DFT results

tetragonal Bi₂MgO₆ (P4₂/mnm); r2SCANh; ΔHf: -1.35 eV atom⁻¹
rhombohedral PdGe₆₄ (R3̄m), Na interstitial; the study of a defect (r2SCAN, against HSE06's band edges); defect formation energy at mid-gap under the most favorable growth conditions: 1.29 eV; midgap interstitial formation energy E_form relative to the elemental phase: 0.77 eV
α′-Ga₂S₃ (Cc), (0 1 0) slab; r2SCAN meta-GGA (remark: on (010), C next to Ga, H to Ga and S); dissociation barrier of adsorbed CH₄ (r2SCAN): 1.64 eV; dissociative adsorption barrier of gas-phase CH₄ (r2SCAN): 1.499 eV; r²SCAN transition state energy for dissociative chemisorption of CH₄: 1.50 eV
Ca3MgSi2O8 (P21/c), (100) surface; r2SCAN meta-GGA; surface energy γ: 1.16 J/m2
W2N (P63/mmc), dilute Cu solute; r2SCAN meta-GGA; Cu solution energy E_sol: 0.87 eV; ΔH_sol(Cu) at saturation: 0.87 eV; misfit volume of Cu: -2.4 Å^3; heat of solution at saturation minus that from the element: 0.00 eV
orthorhombic NdNiGa (Pnma), (2 1 0) slab, no spin; r2SCAN meta-GGA; surface energy γ: 1.33 J/m2
Sr5Sn3 (I4/mcm); GGA-PBEsol; mean atomic volume: 36.5 Å^3/atom; vs experiment: volume 36.60 Å³/atom (diffraction)
tetragonal HfSiSe (P4/nmm), (0 0 1) slab; r2SCAN meta-GGA; workfunction: 4.75 eV
Ga2AlAsTe3 (Cm); TASK; calculated Eg,dir^TASK − Eg,fund^TASK: 0.00 eV
trigonal BaBi₂O₆ (P3̄1m), neutral vacancy on the O sublattice; r2SCAN meta-GGA; total magnetic moment change ΔM upon vacancy formation: 0.00 μB
monoclinic La₇InNb₂₄O₇₂ (Cm); r2SCAN meta-GGA; D_calc: 5.13 g/cm3; ΔE vs. competing phases: 38 meV/atom; atomisation energy per atom: 6.79 eV atom⁻¹
β-brass (CuZn) (Pm-3m), (111) surface; r2SCAN+rVV10; workfunction: 4.55 eV
monoclinic ordered MoTe₁.₅Se₀.₅ (P2₁/m); r2SCAN+rVV10; calculated Eg^dir: 1.02 eV
Ti4TaC4 (C2/m), (31-2) surface; RPBE; RPBE ΔE_ads(*N): -2.65 eV
monoclinic K₃BP₂ (C2/c); HSE06+D3; calculated Eg^dir: 2.63 eV; D_calc: 1.95 g/cm3; ΔE vs. competing phases: -44 meV/atom; vs experiment: K3BP2 (monoclinic): density 1.802 g/cm³ (single crystal, X-ray density)
monoclinic SiTeS (P2₁/c); an optimally tuned hybrid with spin-orbit coupling; calculated energy band gap: 3.21 eV
tetragonal Sc₄NiRh₃ (P4/mmm), (1 0 4) slab; the study of adsorption in HSE06+D4 (starting from r2SCAN's structures); E_ads(O) from HSE06+D4: -2.44 eV; E_ads(N) from HSE06+D4: -2.44 eV; HSE06-D4 adsorption energy of N relative to that of O: 0.00 eV
orthorhombic CaLu₂O₄ (Pnma); an optimally tuned hybrid with spin-orbit coupling; calculated energy band gap: 6.25 eV
Ga3AlN4 (Pm), Os on Ga's site; the study of a defect in HSE06 (with r2SCAN's lattice and size correction); donor level below the CBM (HSE06): 0.80 eV; EA − E_VBM of the defect (HSE06): 3.31 eV; distance of the deepest charge transition level from the closer band edge, calculated with HSE06: 1.03 eV
tetragonal BaCa₂Ti₂O₇ (I4/mmm); HSE06 hybrid DFT; calculated energy band gap: 3.25 eV
orthorhombic YIrGe (Pnma); r2SCAN+rVV10; bulk modulus K: 149 GPa
SrPtCd (Pnma); r2SCAN+rVV10; ΔHf: -0.73 eV atom⁻¹
C15 TaBe₂; r2SCAN meta-GGA; D_calc: 9.59 g/cm3; atomisation energy per atom: 5.40 eV atom⁻¹; electronic DOS g(EF): 0.412 per eV per atom; vs experiment: density 8.95 g/cm³ (given as specific gravity)
Cu3As (Pm-3m), (110) surface; r2SCAN meta-GGA; surface energy γ: 0.94 J/m2
NaSrBr3 (R-3); r2SCAN meta-GGA; ΔHf: -2.15 eV atom⁻¹
triclinic BaCrP₂O₇ (P1̄); r2SCAN+U; mean atomic volume: 13.2 Å^3/atom; vs experiment: volume 13.11 Å³/atom (diffraction)
tetragonal ordered Sr₀.₅Ca₀.₅O₂ (P4/mmm); HSE06 hybrid DFT; calculated energy band gap: 4.78 eV
orthorhombic HoTcAl (Imma); r2SCAN meta-GGA; shear modulus G: 59 GPa; elastic modulus (E): 153 GPa
monoclinic Ba₂UO₅ (C2/c); r2SCAN meta-GGA; D_calc: 6.73 g/cm3; ΔE vs. competing phases: -26 meV/atom; atomisation energy per atom: 6.34 eV atom⁻¹
cubic RhSb₃ (Im3̄); r2SCAN+rVV10; D_calc: 7.77 g/cm3; ΔE vs. competing phases: -53 meV/atom; atomisation energy per atom: 3.96 eV atom⁻¹; electronic DOS g(EF): 0.00 per eV per atom; vs experiment: density 7.96 g/cm³ (X-ray density)
monoclinic Hf₈C₂N₃ (C2/m), (2 0 1̄) slab; the study of adsorption in HSE06+D4 (starting from r2SCAN's structures); E_ads(H) from HSE06+D4: -1.33 eV; E_ads(N) from HSE06+D4: -2.49 eV; HSE06-D4 adsorption energy of H relative to that of N: 1.15 eV
tetragonal Ba₃ZnON₂ (P4/mmm); r2SCAN meta-GGA; shear modulus G: 30 GPa; elastic modulus (E): 77 GPa